TaNbMoAu (F-43m, #216) by DFT (PBEsol) → theoretical bandgap 0.00 eV
Sn2GeSi (I212121, #24) by hybrid DFT (HSE06) → theoretical bandgap 0.27 eV
ScAlN2 (P-4m2), at 2 GPa by hybrid DFT (HSE06) → theoretical bandgap 3.30 eV
Al3PAsSb (Cm, #8) by B3LYP → theoretical bandgap 2.18 eV
BaZnBO3F (P-6, #174), +3% biaxial strain parallel to (11-20), zero out-of-plane strain by hybrid DFT (HSE06) → theoretical bandgap 5.22 eV; vs experimental value: unstrained BaZnBO3F (P-6): optical gap = 5.56 eV (UV cut-off)
Ga3AlP2As2 (Fmm2, #42) by DFT (PBEsol) → theoretical bandgap 1.14 eV
AgAlSiO4 (I-4, #82) by hybrid DFT (HSE06) → theoretical bandgap 3.98 eV
HfOsCoGa (F-43m) by DFT (PBEsol) → theoretical bandgap 0.00 eV
Mg2LaZn2 (I4/mmm, #139), -3% (110) biaxial strain by HISS+SOC → theoretical bandgap 0.00 eV
Al2Ga2GeAs2Se (C2, #5) by DFT (r2SCAN) → theoretical bandgap 1.52 eV
CaAgIn5 (P4/mmm) by hybrid DFT (HSE06) → theoretical bandgap 0.00 eV
PbAg2S2 (P-3m1), on the lattice of BaAg2S2 by WC → theoretical bandgap 0.30 eV
BN (Fmm2, #42), P = 2 GPa by evGW0@r²SCAN → theoretical bandgap 4.86 eV; vs experimental value: BN (hexagonal layered, P63/mmc) at ambient pressure: band gap = 6.08 eV (two-photon excitation spectroscopy)
TiW2Pt2Al3 (P4mm, #99) by DFT (r2SCAN) → theoretical bandgap 0.00 eV
Mg3Pt6CoNi2 (C2/m) by DFT (r2SCAN) → theoretical bandgap 0.00 eV
Al4P3As (Amm2), -4.5% biaxial strain in the (010) plane, other dimensions held by hybrid DFT (HSE06) → theoretical bandgap 1.53 eV